1. Al$_{7}$N$_{2}$P$_{2}$As$_{3}$ (space group Cm): r²SCAN+rVV10 volume 17.7 Å³/atom
2. La$_{2}$PtLi (space group Pmc2$_{1}$): DFT (PBEsol) volume 25.3 Å³/atom
3. MgHg$_{5}$Se$_{6}$ (space group R32): MACE-MPA-0 (machine-learned potential) volume 30.3 Å³/atom
4. BaSrHgPb (space group F-43m): BEEF-vdW volume 37.5 Å³/atom
5. Rb2NiBr5 (space group I4mm): DFT (PBEsol) volume 32.6 Å³/atom
6. LaHf (space group Pm-3m): AM05 volume 26.5 Å³/atom
7. coesite (SiO$_{2}$) (space group C2/c), -1.6% [001] uniaxial strain: r2SCAN meta-GGA volume 11.4 Å³/atom; vs experiment: unstrained SiO2 (C2/c): volume = 11.39 Å³/atom (diffraction)
8. CaCu$_{2}$Ga (space group R-3m): DFT (PBEsol) volume 18.5 Å³/atom
9. LaAg$_{5}$Se$_{4}$ (space group C2/m), biaxial ε$_{∥}$ = -1.6%, (100) plane: MACE-MPA-0 (machine-learned potential) volume 24.6 Å³/atom
10. Ti$_{3}$S$_{4}$Te$_{2}$ (space group P-3m1), biaxial ε$_{∥}$ = -2.25%, (0001) plane: rev-vdW-DF2 volume 20.7 Å³/atom
11. PbCdSn$_{4}$S$_{6}$ (space group P2/m), at a pressure of 4 GPa: DFT (PBEsol) volume 22.1 Å³/atom
12. Y$_{3}$C$_{2}$ (space group R-3m): OFR2 volume 20.9 Å³/atom
13. V5Tl (space group Cmmm): r2SCAN meta-GGA volume 14.7 Å³/atom
14. Pd$_{5}$Bi (space group Cmme): HSE06 hybrid DFT volume 16.3 Å³/atom
15. Ag7Cu (space group Fm-3m): GFN1-xTB (tight binding) volume 18.4 Å³/atom
16. BaPd$_{2}$Ga (space group Pmmn): r2SCAN meta-GGA volume 23.7 Å³/atom